DFT results

Fe3CoMnNi (P4mm), +1.6% biaxial strain in the (001) plane, other dimensions held
functional: PBEsol
net magnetic moment: 1.86 μB per atom

Cu5Ni4 (#139), same cell size and shape as Mo5Ni4
functional: PBEsol
net magnetic moment: 0.11 μB per atom

Ti2CuAl3 (#194), strained +1.2% in shear between [11-20] and [0001]
functional: r2SCAN
net magnetic moment: 0.28 μB per atom

NpSi3 (#123)
functional: WC
net magnetic moment: 0.00 μB per atom

VFeAs2 (#26), AFM ↑↓↑↓
functional: HSE06
net magnetic moment: 0.00 μB per atom

BeMnO2 (#122), same cell size and shape as BeCdO2
functional: RS-DDH
net magnetic moment: 1.25 μB per atom

Fe6GaAl5 (#65), ferromagnetic (001) planes stacked antiferromagnetically
functional: BEEF-vdW
net magnetic moment: 0.00 μB per atom

Mn2CoGe (P4/mmm), -1.5% biaxial strain in the (001) plane
functional: HSE12
remark: doubtful: it relaxed to a cell whose proportions differ from the given one's by over 8%
net magnetic moment: 2.60 μB per atom
experiment: unstrained Mn2CoGe (F-43m): saturation moment per atom 0.7475 μB (polycrystal, 5 K, SQUID)

H4MnAs3NS6 (#146)
functional: r²SCAN0
net magnetic moment: 0.33 μB per atom

C15 PuNi2
functional: PBEsol
net magnetic moment: 1.67 μB per atom

B20 chromium monogermanide
functional: r2SCAN
net magnetic moment: 0.98 μB per atom

Mg2MnWO6 (#14), magnetic ordering: ferromagnetic
functional: SCAN
net magnetic moment: 0.50 μB per atom